[r2SCAN] CdMg2S4Zn (R3m): static k value = 29.6
[sX-LDA] BaLaZn2Si2 (P-3m1), +2% biaxial strain in the (0001) plane, other dimensions held: density of states N(E) averaged over approximately EF ± 0.2 eV = 0.564 states/eV per atom
[PBEsol] Y2Ni2GeSi (P-6m2): frequency of the lowest Γ-point optical mode (negative values denote imaginary frequencies) = 72.74 cm⁻¹
[PBEsol] Pb2SSe2Sn (P-3m1): mean atomic volume = 26.8 Å³/atom
[r2SCAN+rVV10] AsBa2KO5 (Immm): directional harmonic mean hole mass ⟨1/mh*⟩⁻¹ = 2.388 mₑ
[DD-RSH-CAM+SOC] 3R delafossite CuO2Y: calculated smallest valence-to-conduction band gap at the same k-point = 5.077 eV
[GAM] delta-Al3Ni2 (P-3m1), shear strain of +2.25% between the [0001] and [11-20] directions: frequency of the lowest Γ-point optical mode (negative values denote imaginary frequencies) = 205.9 cm⁻¹
[LDA] CuPd3 (Pmmm): density of states N(E) averaged over approximately EF ± 0.2 eV = 1.520 states/eV per atom, mean Fermi velocity ⟨vF⟩ = 2.258 10⁵ m/s
[rigid-ion Morse (force field)] GeMg3O8Zn3 (C2/m): mean atomic volume = 9.9 Å³/atom
[HSE06] As2Sc3 (R-3m): density of states N(E) averaged over approximately EF ± 0.2 eV = 0.605 states/eV per atom
[HSE06] Br2F4MoRb2 (I4/mmm): highest spin magnetic moment among all atomic sites = 1.214 Bohr magnetons
[LDA] V2Mo3 (R-3m): density of states N(E) averaged over approximately EF ± 0.2 eV = 0.622 states/eV per atom
[r2SCAN] Ga3NP2 (Pmm2) (remark: without LO-TO splitting): top zone-centre optical mode = 595 cm⁻¹
[r2SCAN] Rh3TaTi2 (P4/mmm): density of states N(E) averaged over approximately EF ± 0.2 eV = 0.962 states/eV per atom, Drude plasma energy ħω_p averaged over directions = 5.066 eV, intraband plasma energy for polarisation parallel to the basal plane = 5.071 eV, ħω_p,c = 5.058 eV, direction-averaged resistivity scaling figure of merit (ρ0λ) = 8.186 10⁻¹⁶ Ω m², in-plane ρ0 × λ (⊥ c) = 8.011 10⁻¹⁶ Ω m²
[r2SCAN+rVV10] SSe4Sn3Te (Cm) (remark: doubtful): electron effective mass = 0.31 mₑ
[r2SCAN] BaCaCs2Se4Zn (Cm), +3% isotropic strain within the (010) plane: E(ε) − E(0) = 5.826 meV per atom, average in-plane stress (tensile positive) = 0.802 GPa
[PBEsol] KGaSnS4 (I-4): bulk modulus B0 = 19 GPa
[r2SCAN+rVV10] Al8NiRh3 (Pm-3m): ΔHf = -0.62 eV per atom
[r2SCAN] HgPb2Se6Sn3 (C2/m), -3% axial strain along [010] at fixed cross-section: E(ε) − E(0) = 4.977 meV per atom, σ_uniaxial (tensile > 0) = -1.947 GPa
[HSE06] LaNSi2Ti2 (I4/mmm): bulk modulus B0 = 119 GPa
[r2SCAN] B2CaRh2 (Fddd): mean atomic volume = 14.4 Å³/atom; vs observed: volume = 14.29 Å³/atom (diffraction)
[HSE12s] L12 GeMn3 (remark: doubtful): frequency of the lowest Γ-point optical mode (negative values denote imaginary frequencies) = 143.7 cm⁻¹
[PBEsol] LiScSeTe (R3m): elastic modulus C13 = 23.96 GPa, elastic modulus C33 = 66.78 GPa, elastic modulus C44 = 23.72 GPa, Poisson's ratio from the Hill-averaged bulk and shear moduli = 0.237, longitudinal wave speed cL in a polycrystal = 4.128 km s⁻¹, aggregate shear-wave velocity VS = 2.424 km s⁻¹
[PBEsol on HSE06 bands + spin-orbit coupling] chair graphane (CH) (remark: doubtful): 300 K electron mobility averaged over x, y and z = 430.6 cm² V⁻¹ s⁻¹, electron mobility in the ab plane at 300 K = 320.0 cm² V⁻¹ s⁻¹, μe along c at 300 K = 651.7 cm² V⁻¹ s⁻¹, hole mobility along the c axis at 300 K = 0.119 cm² V⁻¹ s⁻¹